DFT results

MgO6SnTiZn (space group R3) by r²SCAN -> orientationally averaged effective hole mass (harmonic average) 1.516 m₀, highest phonon frequency at q = 0 for the cell used in the calculation 680.3 cm-1, Zn2TiSnO6–Mg2TiSnO6 mixing energy (R3 endmembers as reference) -8.771 meV per atom
CLa2SnSr (space group P4/mmm) by HSE06 -> computed energy gap 0.0 eV
Ca2S3Y (space group P-3m1) by GGA-PBEsol -> density of states within about 0.2 eV of the Fermi energy 0.215 states/eV per atom, G_VRH 49.08 GPa, VRH Young's modulus 120.5 GPa, elastic stiffness coefficient c11 136.4 GPa, elastic stiffness coefficient c12 36.15 GPa, elastic stiffness coefficient c13 48.99 GPa
L12 NbRu3 (space group Pm-3m) by HISS -> atomic volume 14 Å³/atom
rock salt vanadium(IV) carbide by SCAN -> atomic volume 9 Å³/atom; vs expt.: volume 9.14 Å³/atom (diffraction)
Au2CuMg3 (space group Cmmm) by vdW-DF-cx -> atomic volume 17 Å³/atom
rhombohedral lead(II) zirconate (space group R3m) by HSE12s -> atomic volume 15 Å³/atom; vs expt.: PbZrO3 (Pbam): volume 14.27 Å³/atom (100 K, diffraction)
CaMg2NSb (space group P4/mmm) by PET-OMat-S+D3(BJ) (machine-learned potential) -> elastic stiffness coefficient c44 53.46 GPa, Poisson's ratio (Voigt–Reuss–Hill average) 0.197, polycrystalline longitudinal sound velocity 6.083 km/s, isotropic aggregate V_S 3.736 km/s, Debye temperature from elastic constants 467.4 K
N5NbTa2V2 (space group P3m1) by HSE06 -> density of states within about 0.2 eV of the Fermi energy 0.031 states/eV per atom
Mg2Pb3 (space group R-3m) by LDA -> atomic volume 26 Å³/atom
Au3SSe3Ta (space group R3m) by r²SCAN -> formation energy per atom -0.4 eV per atom
LiSScSe (space group Cc) by PET-OMat-S (machine-learned potential) -> Debye temperature from elastic constants 215.3 K
antiperovskite Er3InN by r²SCAN -> density of states within about 0.2 eV of the Fermi energy 1.529 states/eV per atom, spin polarization near the Fermi level -84.56 %, highest spin moment of any atom 2.736 Bohr magnetons
Ag4BaGe2Si2Sr (space group Amm2), +1.5% equibiaxial strain in (001) by SevenNet-l3i5 (machine-learned potential) -> strain-induced change in total energy 1.657 meV per atom, half-trace of the in-plane stress tensor (compression negative) 0.766 GPa
SnPt3Te8 (space group C2/m) by LDA -> density of states within about 0.4 eV of the Fermi energy 0.382 states/eV per atom
Ba3Ca4Sb4Sr (space group Amm2) by r²SCAN -> computed energy gap 0.0 eV